DFT results

When SrCaZn2Cl8 (#82) (sheared by +5.4% between the [001] and [110] axes) is calculated with PBEsol, the lowest zone-center optical phonon frequency (negative if imaginary) is 57.69 cm^-1, the one-third of the trace of the high-frequency dielectric tensor is 3.381 and the directionally averaged long-wavelength refractive index is 1.839.

Experiment gives PbSe2 (I4/mcm) a = 6.427, c = 7.703 Å (powder X-ray diffraction). We ran r²SCAN on PbSe2 (#140) and found that its a-axis length is 6.477 Å, its c lattice constant is 7.804 Å, its theoretical density is 7.409 g/cm³ and its average nearest-neighbor distance is 2.652 Å.

We ran DD-r2SCANH on ScIn2N3 (#36) (constrained to the ScGa2N3 lattice) and found that its calculated band gap is 2.80 eV.

We ran HSE06 on InGa2AlAs4 (#25) and found that its calculated band gap is 1.26 eV.

When In2Ga4PAs5 (#156) is calculated with r²SCAN, the lowest zone-center optical phonon frequency (negative if imaginary) is 35.61 cm^-1.

When Ba2SrAs2 (#164) is calculated with PBEsol, the single-crystal elastic constant C33 is 47.31 GPa, the single-crystal elastic constant C44 is 18.93 GPa, the Voigt-Reuss-Hill Poisson ratio ν_VRH is 0.324, the polycrystalline longitudinal sound velocity is 3.275 km/s, the polycrystalline transverse sound velocity is 1.673 km/s and the Debye characteristic temperature from elastic data is 170.6 K.

We ran HSE06 on HfAg2 (#129) (at 5 GPa) (remark: without LO-TO splitting) and found that its maximum zone-center phonon frequency (no LO-TO splitting) is 177 cm^-1.

We ran MACE-MPA-0 (machine-learned potential) on Cu2Ir (#63) (remark: without LO-TO splitting) and found that its maximum zone-center phonon frequency (no LO-TO splitting) is 202 cm^-1.

We ran PET-MAD-S 1.6 (machine-learned potential) on ordered In0.75Ga0.25Sb (#25) and found that its ΔHf is -0.23 eV/atom.

When RbMgSbI6 (#149) is calculated with PBEsol, the calculated direct band gap is 2.539 eV.

We ran PBEsol on Ba2AsI (#166) and found that its single-crystal elastic constant C33 is 37.39 GPa, its single-crystal elastic constant C44 is 17.41 GPa, its Voigt-Reuss-Hill Poisson ratio ν_VRH is 0.270, its polycrystalline longitudinal sound velocity is 3.064 km/s, its polycrystalline transverse sound velocity is 1.721 km/s and its Debye characteristic temperature from elastic data is 166.6 K.

We ran N12 on HfRhBi (#216) and found that its CBM effective mass is 0.14 m_0.

When TlLiZn3O4 (#8) is calculated with DD-r2SCANH+SOC, the calculated band gap is 3.48 eV.

When V5Ge (#65) (at 10 GPa) is calculated with PBEsol, the volume is 12.5 A^3/atom.

When SrRuZnH6 (#160) is calculated with OFR2, the CBM effective mass is 0.87 m_0.

We ran BEEF-vdW on Mg4Sc4ZnCu (Cmmm) and found that its volume is 21.3 A^3/atom.

We ran HSEsol+SOC on TiTa2C2 (#71) and found that its DOS within ~0.2 eV of EF is 0.288 states/eV per atom.

We ran PBEsol on HfScCo (#46) (remark: doubtful) and found that its E_mix (ref. Sc2Co and Hf2Co, both I4/mcm) is 28.20 meV atom⁻¹.

When Sc3As2Bi (#164) is calculated with r²SCAN, the DOS within ~0.2 eV of EF is 0.253 states/eV per atom, the polycrystalline shear modulus in the Voigt-Reuss-Hill approximation is 46.91 GPa, the E_Hill is 118.1 GPa, the single-crystal elastic constant C11 is 136.7 GPa, the single-crystal elastic constant C12 is 44.70 GPa and the single-crystal elastic constant C13 is 60.05 GPa.

We ran SevenNet-l3i5 (machine-learned potential) on Rh3Sn (#139) and found that its volume is 15.7 A^3/atom.

When RbAlO2 (#122) is calculated with PBEsol, the CBM effective mass is 0.37 m_0.

Experiment gives unstrained MgSnN2 (alloy, Fm-3m) a band gap of 2.3 eV. We ran DSH on MgSnN2 (#122) (+2% [100] uniaxial strain, lateral dimensions fixed) and found that its calculated direct band gap is 2.318 eV.

We ran PBEsol on LiCuGa2Se4 (#82) (+1.5% [110] uniaxial strain, lateral dimensions fixed) and found that its calculated band gap is 0.86 eV.

When ScWV4 (F-43m) is calculated with optB88-vdW (remark: without LO-TO splitting), the maximum zone-center phonon frequency (no LO-TO splitting) is 326 cm^-1.